{"formula": "In2Ga4Te3SSe2", "sg": "Cm", "xc": "rVV10", "compression modulus [GPa]": 24}
{"formula": "Ti2NiSi", "sg": "P4/mmm", "xc": "SevenNet-l3i5 (machine-learned potential)", "compression modulus [GPa]": 156}
{"formula": "strontium dithionate", "sg": "R3", "xc": "MACE-MPA-0+D3(BJ) (machine-learned potential)", "compression modulus [GPa]": 18}
{"formula": "molybdenum diboride", "sg": "P63/mmc", "expt.": "MoB2 (R-3m): bulk modulus = 314 GPa (powder, synchrotron XRD in diamond anvil cell to 24.1 GPa)", "xc": "PET-OMat-S (machine-learned potential)", "compression modulus [GPa]": 308}
{"formula": "Hf7Ir", "sg": "I4/mmm", "xc": "DFT (PBEsol)", "compression modulus [GPa]": 128}
{"formula": "Sn2HfTe6", "sg": "C2/m", "xc": "rVV10", "compression modulus [GPa]": 35}
{"formula": "Po3SeS5", "sg": "P1", "xc": "rVV10", "compression modulus [GPa]": 31}
{"formula": "ZrAu", "sg": "P4/nmm", "xc": "PET-OMAD-S (machine-learned potential)", "compression modulus [GPa]": 131}
{"formula": "TiAu2Zn", "sg": "P4/mmm", "xc": "DFT (PBEsol)", "compression modulus [GPa]": 151}
{"formula": "Ba3NF3", "sg": "P21/m", "xc": "PET-MAD-S 1.6 (machine-learned potential)", "compression modulus [GPa]": 46}
{"formula": "KHI2", "sg": "I4/mcm", "xc": "PET-OMat-S (machine-learned potential)", "compression modulus [GPa]": 9}
{"formula": "Ag2Cu5", "sg": "I4/mmm", "xc": "EAM (force field)", "compression modulus [GPa]": 114}